Calculated properties

rev-vdW-DF2 gives InTe (space group R3m) ((0001) biaxial strain, ε = -1.5%) a calculated minimum direct band gap of 0.381 eV. In experiments on unstrained InTe (tetragonal TlSe-type, I4/mcm), the band gap is 0.4 eV (77 K, scanning tunnelling spectroscopy).
HSE06 hybrid DFT gives TiSi3O8 (space group P2/m) a calculated minimum direct band gap of 2.808 eV.
B3LYP predicts that wurtzite SiC (+4.5% [1-100]/[0001] shear strain) has a calculated minimum direct band gap of 5.769 eV. Measurements on unstrained SiC (cubic, F-43m) find a smallest direct gap of 6.0 eV (300 K).
HSE06 hybrid DFT predicts that Ca2LaAgF8 (space group I4/mmm) has a calculated minimum direct band gap of 5.651 eV.